Calculated properties

Compound	Symmetry	System	Functional	Remark	Result	experimental value
MoO3	Pm-3m	V substituting for Mo, 1 in 8	optB88-vdW	-	total spin magnetic moment of the cell 0.003 Bohr magnetons; maximum local spin moment 0.000 Bohr magnetons	-
In (3 1 1) surface	Fm-3m	10.1 Å thick film	PET-OMAD-S (machine-learned potential)	-	E_surf 0.45 J/m^2	In (phase not stated): mean surface energy = 0.674 J/m² (high temperature, printed temperature unit doubtful)
Ti4Hf2SiGeO16	I222	-	revTPSS	doubtful: it includes the strain energy of another functional's geometry	ΔE_f -2.87 eV per atom	-
CoYSrO4 (1 0 0) surface	I4mm	3.7 Å thick film	PBEsol	-	theoretical smallest valence-to-conduction band gap at the same k-point 0.375 eV	-
fcc Ni (1 1 1) surface	-	8.0 Å thick film	r²SCAN	-	work function 4.93 eV	work function = 5.35 eV (fcc, (111) face)
rocksalt CaSe (0 0 1) surface	Fm-3m	8.8 Å thick film	r²SCAN	-	ionisation energy 4.98 eV	-
SnSi3CGe3	Cm	-	PBE	-	theoretical electronic band gap 0.00 eV	-
TiIn2MgN4 (11-20) surface	P-6m2	3.5 Å thick film	PBEsol	-	E_surf 1.45 J/m^2	-